Calculated properties

antiperovskite Ca3SnO in Pm-3m | hybrid DFT (HSE06) | theoretical minimum direct band gap: 0.450 eV
Cd2Mg4S3Se3 in P3m1 | PET-MAD-S 1.6+D3(BJ) (machine-learned potential) | incompressibility: 55 GPa
double perovskite Sr2AlNbO6 | BEEF-vdW | electron effective mass: 0.94 m_0
Mn4CoRh7Al4 in No. 215, keeping the Mn4CoCu7Al4 lattice | DFT-PBEsol | density of states N(E) averaged over approximately EF ± 0.4 eV: 0.519 states/eV per atom | near-EF spin polarization: 83.45 % | maximum site-projected spin moment: 3.170 μB
RuNi5Cu2 in No. 187 | PET-OMat-S (machine-learned potential) | V/N: 12 Å³/atom
Sn2MnTe4 in C2/m, spins parallel | DFT-PBEsol | lattice parameter a: 15.03 angstrom | b lattice parameter: 4.068 angstrom | c lattice constant: 7.346 angstrom | D_calc: 6.593 g/cm³ | average nearest-neighbor distance: 2.814 angstrom
Ir2Co2PtAl5 in No. 12 | DFT-PBEsol | V/N: 13 Å³/atom
NbPt4S6Se4 in No. 156 | DFT (LDA) (remark: doubtful: it includes the strain energy of another functional's geometry) | formation energy from the elements: -0.6 eV/atom
CaOsCoC2 in No. 119 | PET-OMat-S (machine-learned potential) | V/N: 13 Å³/atom
HfTa3Si2C6 in P3m1 | LAK | density of states N(E) averaged over approximately EF ± 0.4 eV: 0.214 states/eV per atom
CaRh2 in Fd-3m | DFT (r2SCAN) | lattice parameter a: 7.512 angstrom | D_calc: 7.705 g/cm³ | average nearest-neighbor distance: 2.809 angstrom [observed: a = 7.525 Å (C15)]
CsAuSe2 in No. 127, under 1 GPa | DFT-PBEsol | electron effective mass: 0.50 m_0
ordered PbS0.5Te0.5 in No. 12 | hybrid DFT (HSE06) | D_calc: 7.859 g/cm³ | average nearest-neighbor distance: 3.069 angstrom | lattice parameter a: 7.635 angstrom | b lattice parameter: 4.409 angstrom | c lattice constant: 7.642 angstrom | β (conventional cell): 109.5 degrees
HgWO4 in No. 88 | DFT (r2SCAN) | formation energy from the elements: -1.6 eV/atom [observed: HgWO4 (C2/c): formation enthalpy = -937 kJ/mol (298 K)]
C8H26Al2N4 in No. 2 | GW (G₀W₀@PBE) | theoretical minimum direct band gap: 6.141 eV
CsRbMnCl4Br2 in No. 119 | PET-OMat-S (machine-learned potential) | wavenumber of the lowest-lying optical phonon at the Brillouin zone centre (negative if imaginary): 29.73 cm^-1
Cd5Zn2Se2Te5 in No. 160 | DFT-PBEsol | V/N: 31 Å³/atom
wolframite NiWO4, biaxially strained by +2% in the (010) plane | DFT (r2SCAN) | lattice parameter a: 4.678 angstrom | b lattice parameter: 5.563 angstrom | c lattice constant: 5.018 angstrom | D_calc: 7.797 g/cm³ | average nearest-neighbor distance: 1.893 angstrom | minimum first-shell distance around O: 1.816 angstrom [observed: NiWO4 (P2/c): a = 4.599, b = 5.661, c = 4.907 Å (powder, on the paper's own axes)]
In2Al4As3Bi3 in No. 156, keeping the In2Al4As3Sb3 lattice | DFT-PBEsol | incompressibility: 62 GPa
MnPt4Zn in No. 123 | hybrid DFT (HSE06) (remark: not the ground state) | V/N: 15 Å³/atom
CdGeO2 in Cm | rev-vdW-DF2 (remark: doubtful: it relaxed to a cell whose proportions differ from the given one's by over 8%) | direction-averaged hole mass mh (harmonic mean): 0.913 m_0
MgTiAg4 in No. 65, [100] axis strained by +1.5%, remaining dimensions unchanged | EAM (force field) | energy difference ΔE with respect to the unstrained lattice: 2.024 meV/atom | uniaxial normal stress (compression negative): 2.318 GPa
CrNi2Al3 in No. 123 | DFT (r2SCAN) (remark: not the ground state) | reflectance at 589 nm: 51.77 % | 589 nm refractive index: 2.421 | extinction coefficient k at 589 nm: 2.894 | 193 nm refractive index: 1.976 | extinction coefficient k at 193 nm: 2.277
Y2Ni4AlSi3 in No. 115, +1.6% (001) biaxial strain, out-of-plane dimension fixed | DFT-PBEsol | energy difference ΔE with respect to the unstrained lattice: 6.798 meV/atom | mean in-plane normal stress in the tension-positive convention: 4.595 GPa